Calculated properties

| Compound | Symmetry | Functional | Remark | Result | experiment |
|---|---|---|---|---|---|
| CuF$_2$·2H$_2$O | C2/m | DFT (PBEsol) | - | W (frontier d band) 0.86 eV; dominant hopping parameter t for the frontier d bands 0.102 eV; number of dimensions spanned by the strong hopping paths 2; spread of the on-site energies of the frontier d orbitals 0.00 eV | - |
| Pr$_3$InO | Pm$\bar{3}$m | DFT (PBE) | - | atomic volume 25.6 Å3/atom | volume = 24.73 Å³/atom (120 K, diffraction) |
| BaTa$_2$O$_6$ | Fm$\bar{3}$m | DFT (r2SCAN) | - | magnetic moment 0.00 μ_B/atom | - |
| TlV$_2$O$_2$F$_5$ | I4/mmm | a learned potential, on a structure that the potential relaxed and DFT didn't | - | volume of the MLFF-optimized structure without DFT optimization 13.11 Å3/atom; E$_f$ (MLIP energy and geometry, not DFT-relaxed) -2.620 eV/atom; MLIP energy above competing phases (MLIP-relaxed structure, no DFT relaxation) 50 meV/atom | - |
| Sm30O44(O2) | Cm | DFT (r2SCAN) | - | crystal density 7.68 g/cm3; energy above the convex hull of competing phases 25 meV/atom | - |
| Ir$_5$Cu$_3$ | P$\bar{6}$m2 | DFT (r2SCAN) | - | magnetic moment 0.00 μ_B/atom | - |
| Cs$_3$FeCl$_2$F$_4$ | P4/mmm | hybrid DFT (HSE06) | - | bandgap calculated with the HSE06 hybrid functional 2.68 eV | - |
| TiCl$_3$ | C2/m | r2SCAN+U+rVV10 | - | atomic volume 23.6 Å3/atom | volume = 23.39 Å³/atom (diffraction) |
| TlIn$_5$Se$_8$ | C2/m | r2SCAN+rVV10 | - | magnetic moment 0.00 μ_B/atom | - |
| Tl$_2$PtS$_2$ | Immm | r2SCAN+rVV10 | - | crystal density 9.29 g/cm3; cohesive energy 3.84 eV/atom; DOS(E$_F$) 0.075 per eV per atom | - |
| Gd$_8$O$_5$N$_4$H$_2$ | R$\bar{3}$m | DFT (r2SCAN) | - | atomic volume 14.6 Å3/atom | - |
| TiNbO$_4$ | Cmmm | DFT (PBE) | - | atomic volume 11.3 Å3/atom | - |
| PrMo$_2$Si$_2$C | P4/mmm | DFT (r2SCAN) | 4f moments left out | magnetic moment 0.00 μ_B/atom | - |
| Hg3ReO6 | P-1 | r2SCAN+rVV10 | - | atomic volume 17.4 Å3/atom | - |
| Fr$_2$ScBr$_5$ | P4/mmm | r2SCAN+rVV10 | - | calculated direct band gap 3.17 eV | - |
| Yb$_2$TiS$_4$ | Cmmm | DFT (r2SCAN) | - | formation energy per atom -2.09 eV/atom | - |